DFT results

PBEsol run on Cd6S2Se3Te [No. 157], uniaxially strained by +2.4% along [0001] finished: average volume per atom = 28.2 Å3/atom
PET-OMat-S (machine-learned potential) run on RbAgAu6S4 [No. 8], uniaxially strained by +1% along [010] finished: average volume per atom = 27.6 Å3/atom
revPBE+D3(BJ) run on LiBSe2 [No. 156], -1.5% isotropic strain within the (0001) plane finished: average volume per atom = 16.9 Å3/atom
rigid-ion Morse (force field) run on BaCaTi2O6 [No. 123] finished: average volume per atom = 12.1 Å3/atom
PBEsol run on NaLiNb2O6 [No. 146], +1% isotropic strain within the (11-20) plane finished: average volume per atom = 11.5 Å3/atom
PBEsol run on Fe2PtPd [Pmmm] finished: average volume per atom = 13.3 Å3/atom
SevenNet-l3i5 (machine-learned potential) run on beta1-NiZn [No. 123] finished: average volume per atom = 12.1 Å3/atom [expt.: volume 12.19 Å³/atom (diffraction)]
LDA run on 2H-WSe2 [P63/mmc], +2% uniaxial strain along [11-20] finished: average volume per atom = 19.8 Å3/atom [expt.: unstrained WSe2 (P63/mmc): volume 20.26 Å³/atom (diffraction)]
PBE run on InCuGa2O4 [No. 187] finished: average volume per atom = 12.3 Å3/atom
GFN1-xTB (tight binding) run on Ga6AlAs6Sb [No. 8], at 4 gigapascals finished: average volume per atom = 22.9 Å3/atom
r²SCAN+D3(BJ) run on AlNbAs2I2 [No. 10] finished: average volume per atom = 26.4 Å3/atom
PBE run on Mn3Ir [No. 194], uniaxially strained by -0.75% along [1-100] finished: average volume per atom = 11.6 Å3/atom
LDA run on B1 zinc oxide finished: average volume per atom = 9.3 Å3/atom [expt.: ZnO (P63mc): volume 11.80 Å³/atom (diffraction)]
RPBE run on CdCuO2 [P-4m2] finished: average volume per atom = 13.0 Å3/atom
PET-MAD-S 1.6+D3(BJ) (machine-learned potential) run on Janus SnSSe finished: average volume per atom = 24.4 Å3/atom
PBEsol run on Ba2Pt5Pd5 [No. 65], -1.5% isotropic strain within the (001) plane finished: average volume per atom = 18.3 Å3/atom
PET-OMat-S+D3(BJ) (machine-learned potential) run on Bi2Se3 (bismuth selenide) [No. 62], -4.5% isotropic strain within the (010) plane finished: average volume per atom = 26.0 Å3/atom [expt.: unstrained Bi2Se3 (Pnma): volume 28.11 Å³/atom (diffraction)]
PET-OMAD-S (machine-learned potential) run on NaLiSe2 [No. 194] finished: average volume per atom = 21.6 Å3/atom
r²SCAN+D3(BJ) run on Mo3ReS6Se2 [No. 156] finished: average volume per atom = 18.3 Å3/atom
PET-OMat-S (machine-learned potential) run on CoSb6S2 [No. 189] finished: average volume per atom = 23.9 Å3/atom
PBEsol run on Hf2SnGeO8 [No. 71], +1% isotropic strain within the (100) plane finished: average volume per atom = 11.8 Å3/atom
PBE+D3(BJ) run on TiMoS2Te2 [No. 187], -1.5% isotropic strain within the (0001) plane finished: average volume per atom = 20.3 Å3/atom
rigid-ion Morse (force field) run on Ba3ZrTi2O9 [P4mm], at 10 GPa finished: average volume per atom = 12.8 Å3/atom
PBE+U run on Co4TlGaO7 [No. 194] finished: average volume per atom = 12.6 Å3/atom